Simulation summary

Crystal; Space group; System; measured; Theory; Result
tetragonal Zr4Ir; I4/m; -; -; DFT-r2SCAN; "shear modulus 47 GPa; Young's modulus 123 GPa"
rhombohedral Ba2O(OH)2; R-3m; -; -; the RPA on formation and cohesion (on r²SCAN's orbitals); "formation energy by the RPA -2.14 eV per atom; cohesive energy by the RPA 4.37 eV per atom"
β-La2WO6; -; -; -; G0W0 from r²SCAN; calculated excess of the least direct gap over the band gap by G0W0, before the exciton 0.05 eV
cubic Mn2Co21B6; Fm-3m; -; -; DFT-r2SCAN; "largest atomic moment 3.46 μB; magnetisation 1.496 T; size of the spin polarisation at Fermi level 49 %; lead of parallel spins over the best other order 22 meV per magnetic atom"
tetragonal K2ZnTe2; P-4m2; -; -; G0W0 from r²SCAN, before the exciton; calculated band gap by G0W0, before the exciton 2.08 eV
orthorhombic Rb2AgAs; Cmcm; -; -; DFT-r2SCAN; "density 4.43 g/cm³; energy above competing phases -35 meV/atom; cohesive energy 2.27 eV/atom"
cubic Ta2MoOs; Fm-3m; -; -; DFT-r2SCAN; bulk modulus 279 GPa
cubic Sr6Sn2NF; Fm-3m; -; -; r²SCAN+rVV10; bulk modulus 43 GPa
trigonal Ca2SBr2; P-3m1; -; -; DFT-r2SCAN; calculated band gap 4.0 eV
triclinic Na4Fe3AlO8; P1; -; -; DFT-HSE06; calculated band gap 4.8 eV
rhombohedral Nb2Cu2Be15; R-3m; -; -; DFT-r2SCAN; "density 4.24 g/cm³; energy above competing phases 2 meV/atom; cohesive energy 4.30 eV/atom; states at Fermi level 0.21 per eV per atom"
orthorhombic SrCuO2; Cmcm; -; -; r²SCAN+U; "largest atomic moment 0.58 μB; magnetisation 0.00 T; lead of parallel spins over the best other order -158 meV per magnetic atom"
orthorhombic Hf4GaN2; Cmcm; -; -; DFT-r2SCAN; volume 15 Å³/atom
hexagonal CaMn6GaGe5; P-6m2; -; -; DFT-r2SCAN; "density 6.52 g/cm³; energy above competing phases 69 meV/atom; cohesive energy 3.60 eV/atom; states at Fermi level 0.42 per eV per atom"
orthorhombic Mn2SbO2(PO4); Pnma; -; -; r²SCAN+U; net magnetic moment 0.0 μB/atom
monoclinic Fe13Ge2; C2/m; -; -; DFT-r2SCAN; volume 12 Å³/atom
SrCaMgP2; Cmc21; -; -; r²SCAN+rVV10; bulk modulus 50 GPa
tetragonal BaYCuFeO5; P4mm; -; -; DFT-r2SCAN; formation energy -2.4 eV/atom
tetragonal Al2BiSb; I-42d; -; -; HSE06 with spin-orbit coupling; calculated band gap 0.7 eV
orthorhombic C4H6O3N2; P2_12_12_1; -; -; r²SCAN, of the electrons alone, at long wavelengths; "refractive index 1.591; birefringence 0.202"
triclinic Rb2Se2O5; P1; -; -; DD-RSH-CAM with spin-orbit coupling; calculated band gap 7.3 eV
rhombohedral Mg2MnFe3; R-3m; -; -; DFT-r2SCAN; bulk modulus 76 GPa
CoGa3; P42/mnm; temperature: 300; -; a constant relaxation time in r²SCAN with spin-orbit coupling; Seebeck coefficient without doping at 300 K -5 μV/K
layered perovskite Ca2Nb2O7; P2_1; -; volume = 12.75 Å³/atom (diffraction); DFT-r2SCAN; volume 13 Å³/atom